Simulation summary

Formula; Symmetry; Case; Functional; Remark; Computed bandgap energy [eV]; experiment
Ca₂ScNbO₆; P4/mmm; -; r²SCAN; -; 1.7; -
BiCuSeO; P4/nmm; at 2.5 GPa; HSE; -; 1.2; BiCuSeO (ZrSiCuAs type, P4/nmm) at ambient pressure: band gap 0.82 eV
HfWO5; I4mm; at 20 GPa; HSEsol; -; 2.8; -
TiVGe2Si2; F222; +0.8% uniaxial strain along [100]; DFT-LDA; -; 0.0; -
InAlSb₂; R3m; -; GGA-PBE; -; 0.5; -
Sc₃InAlN₅; I4mm; +1% biaxial strain in the (110) plane; GGA-PBEsol; -; 0.3; -
antimony sulfide; R3̄m; -; PBE+D3(BJ); -; 0.2; Sb2S3 (Pnma): band gap 1.78 eV (direct)
Nb3Sb; Pm-3n; -; r2SCAN+rVV10; -; 0.0; band gap 0 eV (a metal, no gap)
Hf₂Se₃Te; Cm; Cm order; PBE+D3(BJ); -; 0.0; -
HfTiSi₂; P2₁/m; -1.2% biaxial strain in the (001) plane; WC; -; 0.0; -
GaAl2N3; P3m1; -; HSE06@PBE; -; 4.3; GaAl2N3 (alloy, P63mc): band gap 4.87 eV (film, optical transmittance and reflectance)
In4AsN3; P-43m; +2.25% uniaxial strain along [111]; r2SCANh; doubtful: the k-mesh, or the interpolation on it, may be too coarse; 0.2; -
NaCl-type cadmium sulphide; -; started as rocksalt; HSE; -; 1.2; CdS (phase not stated): band gap 2.4 eV (bulk crystal)
Hg₂Cd₂S₃Se; P3m1; on the lattice of Hg2Zn2S3Se; r2SCANh; -; 0.9; -
Na2H4NiSe2O10; P-1; +1% biaxial strain in the (100) plane; GGA-PBE; -; 1.5; -
WSiC₂; P3m1; +1% uniaxial strain along [11-20], other dimensions held; r²SCAN; -; 0.0; -
MgZnO₂; Cm; -; PBE0; -; 4.4; Mg0.5Zn0.5O (alloy): band gap 4.5 eV (film, metastable solid solution)
VMn₃O₈; R3̄m; +1.5% uniaxial strain along [11-20]; PBE+D3(BJ); -; 0.0; -
silica; P2₁2₁2₁; -; optB88-vdW; -; 5.4; SiO2 (amorphous, fused silica): band gap 9.0 eV (298 K)
AlHf₂NbO₈; I4̄; -; HSE06@PBE; -; 5.0; -
Ga₂Al₃As₄Bi; R3m; -; r²SCAN; -; 0.0; -
Mg₂GeSiN₄; I4̄; at 5 GPa; GW (G₀W₀@PBE); -; 4.9; -
FePdB₂; Amm2; +1.2% biaxial strain in the (001) plane; GGA-PBE; -; 0.0; -
C; -; sheet, +4.8% uniaxial strain in its plane, at right angles to a shortest lattice vector, other dimensions held; SCC-DFTB+LJ (tight binding); -; 0.0; -